{"compound": "tetragonal UPSe", "space_group": "#129", "method": "PET-OMat-S (machine-learned potential)", "mean atomic volume [A^3/atom]": 20.7, "experimental value": "volume 21.30 Å³/atom (diffraction)"}
{"compound": "BaSrAl4S8", "space_group": "C222", "system": "-2% biaxial strain in the (100) plane", "method": "GGA-PBEsol", "mean atomic volume [A^3/atom]": 23.2}
{"compound": "rhombohedral InBiSe2", "space_group": "#160", "system": "+1.5% uniaxial strain along [1-100]", "method": "DFT-LDA", "mean atomic volume [A^3/atom]": 27.6}
{"compound": "tetragonal Sr3V2Se7", "space_group": "#139", "system": "at 1.5 GPa", "method": "PET-OMat-S (machine-learned potential)", "mean atomic volume [A^3/atom]": 25.1}
{"compound": "orthorhombic ordered Hf0.5Ti0.5TaSi2", "space_group": "#47", "method": "r2SCAN+SOC", "mean atomic volume [A^3/atom]": 15.7}
{"compound": "LaFeSn2", "space_group": "Cmcm", "method": "MACE-MPA-0 (machine-learned potential)", "mean atomic volume [A^3/atom]": 24.6}
{"compound": "rhombohedral LuAlH6", "space_group": "#166", "system": "at 8 GPa", "method": "HSE", "mean atomic volume [A^3/atom]": 7.4}
{"compound": "hexagonal RbHfBr3", "space_group": "#194", "method": "GGA-PBEsol", "mean atomic volume [A^3/atom]": 30.2}